| formula | space group | case | method | calculated smallest valence-to-conduction band gap at the same k-point [eV] | lab value |
|---|---|---|---|---|---|
| In2Al5Sb7 | R3m, #160 | - | GW (G0W0@r2SCAN) | 1.379 | - |
| LuBiO3 | R-3 | at 2 GPa | r2SCANh | 3.634 | - |
| ordered AuAl0.5Ga0.5S2 | I-4, #82 | lattice fixed to that of Ag2AlGaS4 | r2SCAN+rVV10 | 0.794 | - |
| Sc3AlO6 | P-3m1 | - | evGW@r2SCAN | 5.864 | - |
| Mg3ZnO4 | Pmmm | -1% uniaxial strain along [010] | LAK | 4.648 | - |
| Li2HgSiS3Se | Cm | - | r2SCAN+D3(BJ)-ATM | 2.242 | - |
| SrBa2PbTeSe3 | Pm | - | DFT (LDA) | 1.806 | - |
| zinc-blende ZnS | F-43m, #216 | -2% [001] uniaxial strain | HISS | 3.878 | unstrained ZnS (sphalerite, F-43m): band gap = 3.7 eV (0 K) |
| PbO | P213 | - | DFT-PBEsol | 2.156 | PbO (P4/nmm): smallest direct gap = 2.84 eV (300 K, optical absorption) |
| CaBi2SnO6 | R3, #146 | +1% [11-20] uniaxial strain | SCAN+rVV10 | 3.327 | - |
| CsTlHfF6 | P312, #149 | - | B3PW91 | 7.037 | - |
| Ba2AuSb | Fm-3m | - | WC | 0.894 | - |